crystal  space group  case  functional  remark  result  experiment
KScHf₂O₆  P4/mmm  -  MACE-MPA-0 (machine-learned potential)  -  average volume per atom 13.5 Å3/atom  -
ScAl₃C₃  P6₃/mmc  -  LDA  -  average volume per atom 11.1 Å3/atom  volume 11.68 Å³/atom (diffraction)
perovskite KTaO₃  -  -  PBE  doubtful  lowest optical phonon frequency at Γ (imaginary shown as negative) -53.40 cm-1  -
WRuO₄  Cmmm  +2.4% biaxial strain in the (001) plane  PBE  -  average volume per atom 11.4 Å3/atom  -
GaB5N3P3  P3m1  -  GFN1-xTB (tight binding)  -  average volume per atom 10.2 Å3/atom  -
LaBi  Fm-3m  -  PBE  -  average volume per atom 36.9 Å3/atom  -
AlB₃As₄  P4̄3m  -  PBEsol  -  average volume per atom 15.9 Å3/atom  -
LaIr₃Si₂  P6/mmm  -1% biaxial strain in the (0001) plane  PBE  -  lattice parameter along the a axis 5.600 Å; c-axis lattice parameter 3.716 Å; calculated density 12.69 g/cm^3; nearest-neighbor distance averaged over all atoms 2.591 Å; minimum distance from La to its nearest neighbors 3.233 Å; largest La–ligand distance in the first coordination shell 3.716 Å  -
AlB2N2As  Cm  -  rVV10  without LO-TO splitting  highest phonon wavenumber at q = 0 (without LO–TO splitting) 1184 cm-1  -
WMoSi₄  C2/m  -4.5% biaxial strain in the (001) plane  PBEsol  -  density of electronic states g(E) within roughly 0.2 eV on either side of the Fermi level 0.111 states/eV per atom; energy relative to the unstrained structure 99.58 meV per atom; ⟨σ_∥⟩ (tension positive) -28.22 GPa  -
ThCu₂Si₂  P4/nmm  -  PET-MAD-S 1.6 (machine-learned potential)  without LO-TO splitting  highest phonon wavenumber at q = 0 (without LO–TO splitting) 337 cm-1  -
Ge₃Si₃N₈  Cc  -  PBE  -  average volume per atom 11.7 Å3/atom  -
LaYAl2O6  P4/mmm  -  SevenNet-l3i5 (machine-learned potential)  -  formation energy per atom -3.25 eV per atom  -
Mo₃AlC₂ MAX phase  -  -1.2% biaxial strain in the (0001) plane  AM05  -  density of electronic states g(E) within roughly 0.4 eV on either side of the Fermi level 0.749 states/eV per atom  -
Cs2AuBiBr6  P4/mmm  at 1 GPa  PBEsol  -  lattice parameter along the a axis 5.538 Å; c-axis lattice parameter 11.26 Å; calculated density 5.538 g/cm^3; nearest-neighbor distance averaged over all atoms 2.956 Å; minimum distance from Au to its nearest neighbors 2.769 Å; largest Au–ligand distance in the first coordination shell 2.802 Å  -
4H-BaRuO₃  P6₃/mmc  +3% biaxial strain in the (0001) plane, other dimensions held  PBEsol  doubtful  density of electronic states g(E) within roughly 0.4 eV on either side of the Fermi level 0.627 states/eV per atom; energy relative to the unstrained structure 21.00 meV per atom  -
cubic Rb₂AgSbCl₆  -  -2.4% biaxial strain in the (111) plane  r2SCAN+D3(BJ)  -  effective mass of electrons 0.37 mₑ  -
Ti₄MoC₅  R3̄m  -  PET-MAD-S 1.6 (machine-learned potential)  without LO-TO splitting  highest phonon wavenumber at q = 0 (without LO–TO splitting) 686 cm-1  -
TiWCN  R3m  -  PET-OMAD-S (machine-learned potential)  -  formation energy per atom -0.82 eV per atom  -
RbAu  Pm3̄m  -  PBE  -  polycrystalline shear modulus in the Voigt-Reuss-Hill approximation 7.47 GPa; Young's modulus (Voigt–Reuss–Hill average) 18.04 GPa; elastic stiffness coefficient c11 16.76 GPa; elastic stiffness coefficient c12 7.04 GPa; elastic stiffness coefficient c44 9.97 GPa  -
In₃AlBi₄  P3m1  -  RPBE  -  lowest optical phonon frequency at Γ (imaginary shown as negative) 19.12 cm-1  -
BaCaHfZrO6  I-4  +1% biaxial strain in the (100) plane  PBEsol  -  effective mass of electrons 1.22 mₑ  -
bcc Nb  -  +2% biaxial strain in the (001) plane  MEAM (force field)  -  average volume per atom 18.3 Å3/atom  unstrained Nb (Im-3m): volume 17.98 Å³/atom (diffraction)
LaMn₂Ag₃  P6/mmm  -  MACE-MPA-0 (machine-learned potential)  -  lowest optical phonon frequency at Γ (imaginary shown as negative) 36.53 cm-1  -